Crystal  Space group  Case  Functional  Remark  Result  experiment
hexagonal CdS  P6₃mc  under 0.5 GPa  PBE  -  lowest optical-branch frequency at the BZ center (negative for an imaginary mode) 33.81 cm⁻¹  -
AlB2-type ThSi₂  -  -  PBEsol  -  polycrystalline longitudinal sound velocity 4.833 km/s; transverse acoustic velocity vT in polycrystalline form 2.554 km/s; Debye temperature ΘD from the average sound velocity 313.6 K  -
cubic Nb₂CN  Fd3̄m  -  PBEsol  doubtful  energy relative to the R3̄m ordering 3.786 meV/atom  -
monoclinic ordered Ge₀.₂₅Si₀.₇₅  Cm  -1.5% uniaxial deformation along [100]  MACE-MPA-0 (machine-learned potential)  -  strain energy 1.821 meV/atom; σ_uniaxial (tensile > 0) -1.839 GPa  -
cubic BaSnO₃  -  -1.5% [001] uniaxial strain, lateral dimensions fixed  GLLB-SC  -  calculated energy gap 2.58 eV  unstrained BaSnO3 (perovskite, Pm-3m): band gap 3.1 eV
rock-salt CsI  -  (001)-plane biaxial strain: +1.5%  GW (G₀W₀@PBE)  -  calculated energy gap 5.92 eV  unstrained CsI (Pm-3m): band gap 6.14 eV (9 K, three-photon spectroscopy)
CaTi2S4  C2/m  -  LDA  doubtful: it includes the strain energy of another functional's geometry  E_form -1.76 eV/atom  -
trigonal ordered In₀.₇₅Al₀.₂₅Sb  P3m1  -  PBE  -  mean atomic volume 35.1 Å3/atom  -
rhombohedral InGaAsSb  R3m  (101̄0) plane strained biaxially by +3%, remaining dimensions unchanged  PBEsol  -  density of states at the Fermi level 0.116 states/eV per atom; strain energy 17.93 meV/atom; average of the two in-plane principal stresses (tension taken as positive) 3.126 GPa  -
trigonal Mg₂HgZn₃S₆  P3m1  -  MACE-MPA-0+D3(BJ) (machine-learned potential)  -  E_form -0.95 eV/atom  -
monoclinic AuTlMn₃O₈  Cm  -  vdW-DF-cx  -  mean atomic volume 11.6 Å3/atom  -
trigonal ZrSiC₂  P3m1  (0001)-plane biaxial strain: +1.6%  r2SCAN  without LO-TO splitting  ω_max(Γ) 832 cm⁻¹  -
BeMgO2  P3m1  -  PBE  -  mean atomic volume 9.6 Å3/atom  -
tetragonal AgAlSi₂N₄  I4̄  -  PBE  -  crystal density 4.779 g cm⁻³; mean distance to the closest neighbouring atom 1.846 Å; a-axis length 4.507 Å; c 8.451 Å; average Ag-site bond length (4 nearest neighbors) 2.213 Å  -
trigonal VSTe  P3m1  cell parameters taken from HfSTe  rVV10  -  net spin moment 0.40 μ_B/atom  -
monoclinic Cs₃Bi₂  C2/c  -  PBEsol  -  a-axis length 9.910 Å; lattice parameter b 10.36 Å; c 10.01 Å; crystal density 5.462 g cm⁻³; mean distance to the closest neighbouring atom 3.501 Å; β (conventional cell) 104.7 °  a = 10.078, b = 10.321, c = 10.145 Å (on the paper's own axes)
SnSi3O8  R3m  -  PBEsol  -  E_form -2.32 eV/atom  -
tetragonal GeSb₂Se₂Te₂  I4̄m2  -  r2SCAN  -  mean atomic volume 28.4 Å3/atom  -
tetragonal Hf₂Ni  I4/mcm  -  LDA  -  mean atomic volume 16.5 Å3/atom  volume 17.95 Å³/atom (diffraction)
monoclinic TaWMo₂  P2/m  (001)-plane biaxial strain: -2%  r2SCAN  -  electronic density of states near the Fermi level (within about 0.2 eV) 0.397 states/eV per atom; Fermi-surface average of vF 7.731 10⁵ m/s; strain energy 18.70 meV/atom; average of the two in-plane principal stresses (tension taken as positive) -9.146 GPa  -
orthorhombic ordered W₀.₂₅Mo₀.₇₅S₂  Imm2  -2% uniaxial deformation along [001]  GFN1-xTB (tight binding)  doubtful: it relaxed to a cell whose proportions differ from the given one's by over 8%  mean atomic volume 17.3 Å3/atom  -
TlI  -  sheet, +2% biaxial strain in its plane  LDA  -  calculated energy gap 2.48 eV  -
WCrO6  P21  -  PET-OMat-S (machine-learned potential)  -  isotropic shear modulus μ (Hill approximation) 51.53 GPa; isotropic Young's modulus in the Voigt–Reuss–Hill (VRH) scheme 127.4 GPa; Hill-averaged Poisson ratio 0.236; polycrystalline longitudinal sound velocity 5.397 km/s; transverse acoustic velocity vT in polycrystalline form 3.172 km/s; Debye temperature ΘD from the average sound velocity 440.2 K  -
TaNbW2  C2/m  C2/m order with 67% unlike pairs  PBEsol  -  crystal density 16.14 g cm⁻³; mean distance to the closest neighbouring atom 2.751 Å; a-axis length 5.571 Å; lattice parameter b 9.078 Å; c 5.538 Å; β (conventional cell) 109.5 °  -
GeSi4C7  P-6  -  PET-MAD-S 1.6+D3(BJ) (machine-learned potential)  doubtful: it relaxed to a cell whose proportions differ from the given one's by over 8%  lowest optical-branch frequency at the BZ center (negative for an imaginary mode) -29.77 cm⁻¹  -
orthorhombic Li₂CdSiO₄  C222₁  +1.5% uniaxial deformation along [001]  HSE06@PBE  -  calculated energy gap 4.42 eV  -
monoclinic ordered PbS₀.₅Se₀.₅  P2/m  -  PET-MAD-S 1.6 (machine-learned potential)  -  isotropic shear modulus μ (Hill approximation) 24.90 GPa; isotropic Young's modulus in the Voigt–Reuss–Hill (VRH) scheme 64.38 GPa; Hill-averaged Poisson ratio 0.293; polycrystalline longitudinal sound velocity 3.311 km/s; transverse acoustic velocity vT in polycrystalline form 1.792 km/s; Debye temperature ΘD from the average sound velocity 195.8 K  -
Li3Ag3Sn2  R3m  -0.5% uniaxial strain along [1-100]  r2SCAN  -  mean atomic volume 17.8 Å3/atom  -
VTaNbO6  C2/m  -  HSE03  -  net spin moment 0.33 μ_B/atom  -
tetragonal Ru₈CuAl₇  I4/mmm  (001) plane strained biaxially by +1.5%, remaining dimensions unchanged  r2SCAN  -  mean distance to the closest neighbouring atom 2.593 Å; shortest Al nearest-neighbour distance 2.602 Å; longest Al bond length in the first coordination shell 2.624 Å  -
NaLiS2  P3m1  -  PBE+D3(BJ)-ATM  -  mean atomic volume 18.6 Å3/atom  -
1T-HfS2  P-3m1  +2% biaxial strain in the (0001) plane, other dimensions held  PBE+D3(BJ)  without LO-TO splitting  ω_max(Γ) 321 cm⁻¹  unstrained HfS2 (P-3m1): highest zone-centre phonon 336 cm⁻¹ (single crystal, Raman scattering)